Simulation summary

We ran PBEsol on La2Ni2Ga [C2/c] and found that its volume per atom is 19.7 Å³/atom. We ran PBEsol on lead(IV) sulfide [Pa-3] and found that its volume per atom is 26.8 Å³/atom. Experiment gives GeO2 (P3121) a volume of 13.54 Å³/atom (298 K, diffraction). We ran PBEsol on hexagonal germania and found that its volume per atom is 13.6 Å³/atom. When dimagnesium carbide [P-3m1] is calculated with r2SCAN, the volume per atom is 14.7 Å³/atom. When Cs2InBr5 [P4/mmm] is calculated with B3LYP, the volume per atom is 45.9 Å³/atom. When MgTmSn [I4/mmm] is calculated with PET-OMat-S (machine-learned potential), the volume per atom is 25.0 Å³/atom. When BaAg2SnTe3Se [P1] is calculated with PBEsol, the volume per atom is 31.2 Å³/atom. We ran PBEsol on Ca3Hg2As2P2 [Cm] and found that its volume per atom is 22.3 Å³/atom.